{"formula": "GaAlN2", "sg": "R3m", "case": "+0.5% axial strain in the [1-100] direction", "xc": "PBE+D3(BJ)", "calculated smallest direct gap [eV]": 2.659}
{"formula": "alpha-cristobalite germanium dioxide", "sg": "P4_12_12", "xc": "HSE06@PBE", "calculated smallest direct gap [eV]": 5.303, "measured": "GeO2 (rutile, P42/mnm): band gap 4.68 eV"}
{"formula": "LiBSiO4", "sg": "I-4", "case": "(001) biaxial strain, ε∥ = +1.6%, ε⊥ = 0", "xc": "GLLB-SC", "calculated smallest direct gap [eV]": 10.79}
{"formula": "sphalerite (zinc sulfide)", "case": "under biaxial strain of -1.5% in the (001) plane", "xc": "GW (G0W0 from PBE)", "calculated smallest direct gap [eV]": 3.397, "measured": "unstrained ZnS (sphalerite, F-43m): band gap 3.6 eV"}
{"formula": "cubic perovskite CsCaF3", "sg": "Pm-3m", "case": "at 6 GPa", "xc": "GW (G0W0 from PBE)", "calculated smallest direct gap [eV]": 11.05}
{"formula": "potassium fluoride (KF)", "sg": "Fm-3m", "xc": "GW (G0W0 from PBE)", "calculated smallest direct gap [eV]": 9.871, "measured": "band gap 10.9 eV (rocksalt, 80 K, direct, Γ15(3/2)-Γ1 interband threshold, optical absorption)"}
{"formula": "rock-salt SrTe", "sg": "Fm-3m", "case": "+1.6% biaxial strain in the (001) plane", "xc": "LDA (VWN)", "calculated smallest direct gap [eV]": 2.330, "measured": "unstrained SrTe (Fm-3m): smallest direct gap 3.6 eV (optical spectroscopy)"}
{"formula": "rocksalt magnesium sulfide", "sg": "Fm-3m", "case": "+3% shear, axes [110] and [001]", "xc": "GW (G0W0 from PBE)", "calculated smallest direct gap [eV]": 5.069}
{"formula": "InAl2P2Sb", "sg": "I-4m2", "xc": "DFT-HSE06", "calculated smallest direct gap [eV]": 1.581}
{"formula": "MoSi2-type OsAl2", "case": "(110) biaxial strain, ε∥ = +1%, ε⊥ = 0", "xc": "DFT (LDA)", "calculated smallest direct gap [eV]": 1.171}
{"formula": "rocksalt scandium nitride", "case": "pressure: 1.5 GPa", "xc": "DFT-r2SCAN", "calculated smallest direct gap [eV]": 1.298, "measured": "ScN (rock-salt, Fm-3m) at ambient pressure: smallest direct gap 2.1 eV"}
{"formula": "HfSiC2", "sg": "P3m1", "case": "+3% axial strain in the [1-100] direction", "xc": "HSE06@PBE", "calculated smallest direct gap [eV]": 2.424}